First-principles data

1. PdSeO4 in C2/c: HSE06 calculated minimum direct band gap 3.48 eV, calculated E_gap with SO coupling 3.37 eV, crystal density 4.25 g/cm³, ΔE vs. competing phases 7 meV atom⁻¹
2. orthorhombic perovskite ScNdO3: HSE06 (remark: 4f levels left out) calculated minimum direct band gap 6.15 eV, calculated E_gap with SO coupling 6.12 eV; vs measured: ScNdO3 (Pnma): band gap 5.52 eV (film, ellipsometry), optical gap 5.52 eV (extrapolated as a direct edge, at an unstated temperature, by spectroscopic ellipsometry, on a film)
3. Bi2OSe2 in P4/nmm: HSE06+D3 calculated minimum direct band gap 1.02 eV, crystal density 8.60 g/cm³, ΔE vs. competing phases 37 meV atom⁻¹
4. PbLi2GeO4 in I-42m: HSE06 calculated minimum direct band gap 4.34 eV, calculated E_gap with SO coupling 3.36 eV, crystal density 6.13 g/cm³, ΔE vs. competing phases 44 meV atom⁻¹
5. rubidium indium tungsten oxide (RbInW2O8) in P-3m1: HSE06 calculated minimum direct band gap 6.43 eV, crystal density 4.94 g/cm³, ΔE vs. competing phases -18 meV atom⁻¹
6. SnZn2GeN4 in Pmn21: r²SCANh calculated minimum direct band gap 1.80 eV, calculated E_gap with SO coupling 1.80 eV, crystal density 6.41 g/cm³, ΔE vs. competing phases 11 meV atom⁻¹
7. cadmium zinc selenide (CdZn2Se3) in Cc: HSE06 calculated minimum direct band gap 2.07 eV, calculated E_gap with SO coupling 1.93 eV
8. chalcopyrite BeGeP2: HSE06 calculated minimum direct band gap 1.93 eV
9. Lu3InS6 in Cmc21: HSE06 calculated minimum direct band gap 3.23 eV
10. NaZn2GaTe4 in I-42m: HSE06 calculated minimum direct band gap 1.89 eV
11. InSbTe3 in R3m: r²SCANh calculated minimum direct band gap 1.18 eV, crystal density 6.18 g/cm³, ΔE vs. competing phases 38 meV atom⁻¹
12. calcium manganese fluoride (CaMn2F10) in C2: HSE06 calculated minimum direct band gap 4.08 eV, crystal density 2.91 g/cm³, ΔE vs. competing phases 38 meV atom⁻¹
13. Rh2TeO6 in P42/mnm: HSE06 calculated minimum direct band gap 1.71 eV
14. Cu3TaTe4 in P-43m: HSE06 calculated minimum direct band gap 2.32 eV, calculated E_gap with SO coupling 1.74 eV, crystal density 6.69 g/cm³, ΔE vs. competing phases -100 meV atom⁻¹
15. silver gallium aluminum sulfide (AgGaAl4S8) in F-43m: HSE06 calculated minimum direct band gap 1.23 eV
16. Li2Zn2W2O9 in P-3c1: HSE06 calculated minimum direct band gap 4.30 eV